Computed values

Calculations on NaAg2YCl6 [R-3] with r²SCAN+rVV10 yield a volumetric mass density of 3.59 g/cm³, an energy above the lowest-energy combination of other phases of 20 meV atom⁻¹ and a cohesive energy Ec of 3.72 eV per atom.

Calculations on SrTlSn [P63mc] with r2SCAN meta-GGA yield a bulk resistivity at room temperature of 66.0 μΩ cm.

With HSE06 hybrid DFT, we obtain for Sr2Zr(CN2)4 [Pmna] a calculated band gap of 3.58 eV.

With r2SCAN meta-GGA, we obtain for GaTeCl [Pnnm] a magnetization M of 0.00 Bohr magnetons per atom.

Calculations on Ca(BF4)2 [I4/m] with HSE06 hybrid DFT yield a calculated band gap of 10.41 eV.

Calculations on LiLu3SiS7 [P63] with r²SCAN+rVV10 yield a formation enthalpy of -1.85 eV per atom.

Calculations on Li2Zr(CN2)3 [R-3c] with r²SCAN+rVV10 yield a volumetric mass density of 2.75 g/cm³, an energy above the lowest-energy combination of other phases of -4 meV atom⁻¹ and a cohesive energy Ec of 5.82 eV per atom.

Calculations on ScTe2O5Cl [P-1] with r²SCAN+rVV10 (remark: without LO-TO splitting) yield a highest phonon wavenumber at q = 0 (without LO–TO splitting) of 918 cm-1.

Calculations on Y6Se5 [C2/m] with DFT (PBEsol) yield a formation enthalpy of -1.69 eV per atom.

Calculations on Rb3In2As3 [P-62m] with r²SCAN+rVV10 yield a formation enthalpy of -0.51 eV per atom.

Calculations on Cu2HgS3 [Imm2] with r2SCAN meta-GGA yield a magnetization M of 0.00 Bohr magnetons per atom.

With r²SCAN with spin-orbit coupling, we obtain for Li2BiO2(OH) [P21/m] a r²SCAN spin-splitting energy ΔE at the VBM of 0.000 meV, a Rashba parameter at the VBM (r2SCAN) of 0.00 eV Å, a CBM spin splitting (r2SCAN) of 0.000 meV, a Rashba parameter at the conduction band minimum (r2SCAN) of 0.00 eV Å and a valley splitting energy at the top of the valence band with the r2SCAN meta-GGA of 0.000 meV.

Calculations on Cs3PO4 [Imm2] with DFT (PBEsol) yield a magnetization M of 0.00 Bohr magnetons per atom.

With vdW-DF3-opt2, we obtain for LiNO3·H2O [P1] a calculated smallest valence-to-conduction band separation at the same k-point of 3.62 eV.

Calculations on CaMg2GaN3 [R3m] with r2SCAN meta-GGA yield a formation enthalpy of -0.82 eV per atom.

With r2SCAN meta-GGA, we obtain for LiMgRhSn [F-43m] an average volume per atom of 16.2 Å3/atom.

With r²SCAN, static, by perturbation theory, we obtain for BaTeS3 [R3c] a zero-frequency second-order non-linear optical coefficient d of the powder of 64.79 pm/V and a static SHG d_max (parallel polarizations) of 85.17 pm/V.

With r²SCAN's bands with HSE06's correction to the gap (with spin-orbit coupling), we obtain for CuBSe2 [P-4m2] (temperature: 300, carriers: holes, doping: 19) a calculated electronic band gap Eg with SOC included of 1.27 eV.

With r2SCAN meta-GGA, we obtain for SbOCl [P21/c] an average volume per atom of 23.0 Å3/atom. In experiments on SbOCl (P21/c), the volume is 22.66 Å³/atom (diffraction).

Calculations on ZnAl [P4/nmm] with a learned potential yield a lowest energy to swap two atoms with a machine-learned force field (MLFF-optimized cells, not reoptimized by DFT) of 0.08 eV and an energy above the parent crystal of the most favorable other chemical ordering, from a machine-learning interatomic potential in cells optimized by it and not by DFT (smallest cells, or any if clearly below the parent) of 1 meV atom⁻¹.

Calculations on MoIr [P4/mmm] with r²SCAN with the coupling to phonons yield a r2SCAN Sommerfeld coefficient of 2.95 mJ/(mol K²).

Calculations on Se6Br2 [C2] with r²SCAN+rVV10 yield a calculated band gap of 1.11 eV.

With r2SCAN meta-GGA, we obtain for SrSnP [P4/nmm] an average volume per atom of 28.7 Å3/atom.

With r²SCAN+rVV10, we obtain for K6PdTe2 [Immm] a calculated band gap of 1.61 eV.

Calculations on double perovskite Ca2ZnWO6 with r2SCAN meta-GGA yield an ε_elec from r2SCAN of 4.51.

Calculations on Bi6UO12 [R-3] with r2SCAN meta-GGA yield a volumetric mass density of 8.96 g/cm³, an energy above the lowest-energy combination of other phases of -13 meV atom⁻¹ and a cohesive energy Ec of 4.55 eV per atom.

Calculations on KIO3 [R3] with r2SCAN meta-GGA yield a maximum phonon frequency ω_max at the Gamma point (no NAC) of 797 cm-1, a Raman efficiency of the most intense line between 700 and 1400 cm⁻¹ of 1038.4 10⁻⁹ per cm and steradian, a total Raman dS/dΩ (non-LO modes, 700–1400 cm⁻¹) of 2275.1 10⁻⁹ per cm and steradian and an area of the most intense Raman band in the 700–1400 cm⁻¹ range as a percentage of the full-spectrum area of 33 %.

With DD-r²SCANH with spin-orbit coupling, we obtain for Ba4BeO3Te2 [P63/mmc] a difference between the lowest direct and fundamental band gaps (E_dir − Eg) in DD-r2SCANH of 0.16 eV.

With r2SCAN meta-GGA, we obtain for MgNi2Be4 [I4/mmm] a volumetric mass density of 4.18 g/cm³, a cohesive energy Ec of 3.87 eV per atom and an electronic density of states at the Fermi level N(EF) of 0.349 per eV per atom.

With r²SCAN+D4, we obtain for AlO(OH)·H2O [P21] a formation enthalpy of -1.88 eV per atom. In the lab, Al(OH)3 (monoclinic, P21/c) shows a formation enthalpy of -1287.4 kJ/mol (298 K).

With r2SCAN meta-GGA, we obtain for TlCaCl3 [Pnma] a formation enthalpy of -2.14 eV per atom.

With r2SCAN meta-GGA, we obtain for Ti6PtTe [Pm-3] an average volume per atom of 16.6 Å3/atom.